{"compound": "Mg2ZnO3", "space_group": "P-3m1", "system": "+1% biaxial strain in the (11-20) plane", "method": "WC", "conduction-band effective mass [m0]": 0.30}
{"compound": "CdCl2-type cobalt dichloride", "space_group": "R3̄m", "method": "GGA-PBEsol", "magnetic moment [Bohr magnetons per atom]": 1.00}
{"compound": "In3GaP4", "space_group": "Amm2", "system": "-1.5% biaxial strain in the (001) plane", "method": "GGA-PBEsol", "longest Ga bond length in the first coordination shell [Å]": 2.418, "perpendicular strain ε_⊥ along the (001) normal [%]": 1.579}
{"compound": "GeTiO₃", "space_group": "P4mm", "method": "GGA-PBE", "volumetric mass density [g/cm^3]": 4.219, "mean nearest-neighbour distance [Å]": 1.918, "length of lattice vector a [Å]": 3.754, "unit-cell edge length c [Å]": 4.705, "mean bond length between the Ge site and its 4 nearest neighbours [Å]": 2.210}
{"compound": "CaC6", "space_group": "Pm-3m", "method": "r²SCAN", "volumetric mass density [g/cm^3]": 2.962, "mean nearest-neighbour distance [Å]": 1.531, "length of lattice vector a [Å]": 3.976, "mean bond length between the C site and its 5 nearest neighbours [Å]": 1.772}
{"compound": "Sr2HfZrO6", "space_group": "P21/c", "system": "+0.8% biaxial strain in the (001) plane", "method": "r²SCAN", "conduction-band effective mass [m0]": 0.67}
{"compound": "barium strontium hafnium oxide BaSrHf₂O₆", "space_group": "P4/mmm", "system": "+1.5% biaxial strain in the (110) plane, other dimensions held", "method": "GGA-PBEsol", "computed band gap [eV]": 3.45}
{"compound": "wurtzite aluminum monophosphide", "space_group": "P6₃mc", "method": "GFN1-xTB (tight binding)", "elastic stiffness coefficient c44 [GPa]": 30.41}
{"compound": "rutile titanium(IV) oxide", "system": "+1% uniaxial strain along [100]", "method": "GW (G0W0 from PBE)", "computed band gap [eV]": 3.15, "observed": "unstrained TiO2 (rutile, P42/mnm): band gap = 3.05 eV (crystalline)"}
{"compound": "HfSiC₂", "space_group": "P3m1", "system": "-0.5% biaxial strain in the (11-20) plane", "method": "GGA-PBE", "remark": "doubtful", "orientationally averaged electronic relative permittivity ε_r,∞": 13.37, "long-wavelength refractive index n_∞ averaged over polarisation directions": 3.656}
{"compound": "layered hexagonal scandium(III) nitride", "method": "DFT-LDA", "bulk modulus B_0 [GPa]": 182, "observed": "ScN (Fm-3m): bulk modulus = 221 GPa (powder, synchrotron XRD in a diamond anvil cell to 53.9 GPa)"}
{"compound": "tantalum molybdenum silicide Ta₂MoSi₆", "space_group": "Immm", "method": "PET-OMat-S (machine-learned potential)", "remark": "without LO-TO splitting", "ω_max(Γ) [cm^-1]": 378}